DFT results

DFT (PBE) run on Zn₃SnTe₄ (space group #123), at a pressure of 1 GPa finished: mean atomic volume = 25.8 Å³ per atom
DFT-LDA run on MoWO₆ (space group #99), +2.4% isotropic strain within the (001) plane (remark: doubtful: the gap is so narrow that the bands may be crossed or inverted) finished: calculated band gap = 0.09 eV
DFT (PBEsol) run on AlInO₃ (space group #161), at the lattice parameters of GaAlO₃ finished: nearest-neighbor distance averaged over all atoms = 1.862 Å, mean In-site bond distance (CN = 6) = 2.144 Å
DFT (PBE) run on rock-salt LaAs (space group Fm-3m), -2.4% biaxial strain in the (001) plane finished: mean atomic volume = 28.5 Å³ per atom; vs observed: unstrained LaAs (Fm-3m): volume = 29.09 Å³/atom (diffraction)